We ran PBEsol on hexagonal YTlSe2 (yttrium thallium selenide) (space group P63/mmc) ((0001)-plane biaxial strain: -1%) and found that its static dielectric constant ε0 is 21.9. In experiments on LiZnP (F-43m), the volume is 16.08 Å³/atom (diffraction). We ran PET-MAD-S 1.6 (machine-learned potential) on cubic LiZnP (lithium zinc phosphide) (space group F-43m) and found that its cell volume per atom is 15.5 A^3/atom. When orthorhombic TaRuIrCo intermetallic (space group Pmmm) is calculated with SevenNet-l3i5 (machine-learned potential), the cell volume per atom is 14.3 A^3/atom. When rhombohedral SrSb2SnO6 (space group R3) is calculated with PBEsol, the static dielectric constant ε0 is 9.5.